DFT results

K5AuP2 (P63/mmc, #194) was studied in r2SCAN+rVV10 (remark: without LO-TO splitting), where its ω_max(Γ) equals 326 cm⁻¹.
LiAlF4 (lithium tetrafluoroaluminate) (Cmmm, #65) was studied in r2SCAN+rVV10 (remark: without LO-TO splitting), where its ω_max(Γ) equals 704 cm⁻¹.
SrLa2Ta2N6 (I4/mmm, #139) was studied in DFT (r2SCAN) (remark: without LO-TO splitting), where its ω_max(Γ) equals 791 cm⁻¹.
CsLiCl2 (P4/nmm) was studied in r2SCAN+rVV10 (remark: without LO-TO splitting), where its ω_max(Γ) equals 387 cm⁻¹.
Within DFT (r2SCAN), CsTaB2O6 (Cm, #8) (remark: without LO-TO splitting) is found to have an ω_max(Γ) of 1379 cm⁻¹.
Na3Li3Sc2F12 (Ia-3d, #230) was studied in DFT (r2SCAN) (remark: without LO-TO splitting), where its ω_max(Γ) equals 608 cm⁻¹.
K2NiF4-type calcium orthogermanate was studied in DFT (r2SCAN) (remark: without LO-TO splitting), where its ω_max(Γ) equals 728 cm⁻¹.
thortveitite (Sc2Si2O7) (C2/m) was studied in DFT (r2SCAN) (remark: without LO-TO splitting), where its ω_max(Γ) equals 1159 cm⁻¹.
Tl2TeS2 (Cmc21, #36) was studied in r2SCAN+rVV10 (remark: without LO-TO splitting), where its ω_max(Γ) equals 330 cm⁻¹.
antifluorite magnesium germanide (Fm-3m, #225) was studied in hybrid DFT (HSE06) (remark: without LO-TO splitting), where its ω_max(Γ) equals 259 cm⁻¹.
Within DFT (r2SCAN), HoCu3Cl6 (P31m, #157) (remark: without LO-TO splitting) is found to have an ω_max(Γ) of 307 cm⁻¹.
Within DFT (r2SCAN), Zn2Si2O3(PO4)2 (C2) (remark: without LO-TO splitting) is found to have an ω_max(Γ) of 1197 cm⁻¹.
Within DFT (r2SCAN), BaCaSiO4 (P3m1) (remark: without LO-TO splitting) is found to have an ω_max(Γ) of 1014 cm⁻¹.
Within DFT (r2SCAN), Na3Dy2(BO3)3 (C2) (remark: without LO-TO splitting) is found to have an ω_max(Γ) of 1337 cm⁻¹.
Within r2SCAN+rVV10, SrS3O10 (P1, #1) (remark: without LO-TO splitting) is found to have an ω_max(Γ) of 1428 cm⁻¹.
Within r2SCAN+rVV10, Mg2Si (magnesium silicide) (Fm-3m, #225) (remark: without LO-TO splitting) is found to have an ω_max(Γ) of 287 cm⁻¹. As measured, it has a highest zone-centre phonon of 266.9 cm⁻¹ (300 K, infrared-active TO mode).
Ca2Nb2O7 (calcium pyroniobate) (Pna21, #33) was studied in DFT (r2SCAN) (remark: without LO-TO splitting), where its ω_max(Γ) equals 891 cm⁻¹.
BiThO3(IO3) (Pbca, #61) was studied in r2SCAN+D4 (remark: without LO-TO splitting), where its ω_max(Γ) equals 785 cm⁻¹.
SrBe3O4 (R3) was studied in DFT (r2SCAN) (remark: without LO-TO splitting), where its ω_max(Γ) equals 1023 cm⁻¹.
Within DFT (r2SCAN), Ba3Ga3SbSi2O14 (P321) (remark: without LO-TO splitting) is found to have an ω_max(Γ) of 997 cm⁻¹.
Within DFT (r2SCAN), Zr(HPO3)2 (zirconium phosphite) (P-3m1, #164) (remark: without LO-TO splitting) is found to have an ω_max(Γ) of 2527 cm⁻¹.
Within DFT (r2SCAN), AlRhO3 (P63/mmc, #194) (remark: without LO-TO splitting) is found to have an ω_max(Γ) of 718 cm⁻¹.
Within DFT (r2SCAN), Na3Li5Si2O8 (Cc, #9) (remark: without LO-TO splitting) is found to have an ω_max(Γ) of 989 cm⁻¹.
Within DFT (r2SCAN), RbBF4 (rubidium tetrafluoroborate) (R3m, #160) (remark: without LO-TO splitting) is found to have an ω_max(Γ) of 1057 cm⁻¹.
RbSrCl3 (Pnma, #62) was studied in r2SCAN+rVV10 (remark: without LO-TO splitting), where its ω_max(Γ) equals 240 cm⁻¹.
Within r2SCAN+rVV10, paraelectric antimony sulfoiodide (Pnma, #62) (remark: without LO-TO splitting) is found to have an ω_max(Γ) of 325 cm⁻¹.
Within r2SCAN+rVV10, PbI2 (P21/c) (remark: without LO-TO splitting) is found to have an ω_max(Γ) of 105 cm⁻¹. In the lab, PbI2 (P-3m1) shows a highest zone-centre phonon of 93.97 cm⁻¹ (film, Raman spectroscopy).
Within DFT (r2SCAN), Li2PbGeO4 (I-42m, #121) (remark: without LO-TO splitting) is found to have an ω_max(Γ) of 720 cm⁻¹.
TlC4N3 (thallium tricyanomethanide) (R-3c, #167) was studied in DFT (r2SCAN) (remark: without LO-TO splitting), where its ω_max(Γ) equals 2268 cm⁻¹.
Within DFT (r2SCAN), Ba7(CN2)3F8 (C2/m) (remark: without LO-TO splitting) is found to have an ω_max(Γ) of 2033 cm⁻¹.
KNaTa2O6 (R3m, #160) was studied in DFT (r2SCAN) (remark: without LO-TO splitting), where its ω_max(Γ) equals 957 cm⁻¹.
Within r2SCAN+rVV10, Cs2SnSe3 (C2/m, #12) (remark: without LO-TO splitting) is found to have an ω_max(Γ) of 269 cm⁻¹.